| compound | symmetry | functional | remark | highest phonon wavenumber at q = 0 (without LO–TO splitting) [cm^-1] | experiment |
|---|---|---|---|---|---|
| calcite-type FeBO3 | - | r²SCAN+rVV10 | without LO-TO splitting | 1219 | - |
| chalcopyrite AgGaS2 | - | r²SCANh | without LO-TO splitting | 366 | highest zone-centre phonon 368 cm⁻¹ (a transverse E mode) |
| orthorhombic TbMnO3 | - | DFT-PBE | without LO-TO splitting | 619 | highest zone-centre phonon 612.2 cm⁻¹ (powder, polarized micro-Raman at room temperature) |
| La2Hf2O7 pyrochlore | - | revPBE | without LO-TO splitting | 717 | highest zone-centre phonon 755 cm⁻¹ (pyrochlore, powder, highest Raman-active mode, F2g, Raman spectroscopy) |
| wolframite-type ZnWO4 | - | LAK | without LO-TO splitting | 905 | highest zone-centre phonon 906.9 cm⁻¹ (Raman scattering) |
| fluorite CdF2 | - | DFT-PBEsol | without LO-TO splitting | 301 | highest zone-centre phonon 315 cm⁻¹ (300 K, Raman scattering) |
| rock-salt EuTe | Fm-3m | DFT-PBE | without LO-TO splitting | 109 | EuTe (Fm-3m): highest zone-centre phonon 110 cm⁻¹ (at 5 K, by far-infrared transmission, on a film) |
| Na2Ti3O7 | P21/m | HSE06+D3 | without LO-TO splitting | 958 | - |